Calculated properties

1. HfTa2NbN4 (space group Cmmm), at 6 GPa: PET-MAD-S 1.6 (machine-learned potential) volume 10.7 Å³ per atom
2. Ru₂CuNi (space group #10), under 5 GPa: DFT-PBEsol density of states within about 0.2 eV of the Fermi level 1.225 states/eV per atom, mean Fermi velocity 3.446 10⁵ m/s
3. CdSc₂S₄ (space group #82): DFT-PBE formation energy -1.34 eV per atom
4. Sc₂GaN₃ (space group #164): GW (G0W0@PBE) computed band gap 1.81 eV
5. BN (space group #187), +1% biaxial strain parallel to (0001): r2SCAN+rVV10 computed smallest direct gap 5.002 eV [experiment: BN (hexagonal (layered), P63/mmc): smallest direct gap = 6.42 eV (film, 300 K, photocurrent excitation spectroscopy)]
6. EuSiN2 (space group P3m1): DFT-PBE density 6.149 g/cm³, mean distance to the nearest neighbour 1.893 Å, lattice constant a 3.244 Å, lattice constant c 6.166 Å, mean distance from the Si site to its 4 nearest neighbours 1.888 Å
7. TiNbO4 (space group I-4m2), at 2.5 GPa: DFT-PBEsol net magnetic moment 0.09 μB per atom
8. Nb₂Ru₄CuAl₃ (space group #38), +0.8% biaxial strain parallel to (010): DFT-PBEsol volume 14.2 Å³ per atom
9. cubic perovskite SrRuO₃, under 12 GPa: DFT-PBEsol (remark: not the ground state) net magnetic moment 0.19 μB per atom [experiment: SrRuO3 (GdFeO3-type orthorhombic perovskite, Pnma) at ambient pressure: saturation moment per atom = 0.32 μB (approximate)]
10. NaLiSe₂ (space group #187): PET-OMAD-S+D3(BJ) (machine-learned potential) formation energy -0.84 eV per atom
11. Gd₃PtAu₆B₂ (space group #166): PBE+U net magnetic moment 1.88 μB per atom
12. Zn₃P₂ (space group #206), +2% biaxial strain parallel to (001): DFT-PBE energy relative to the unstrained cell 4.389 meV/atom, mean in-plane stress, positive in tension 1.934 GPa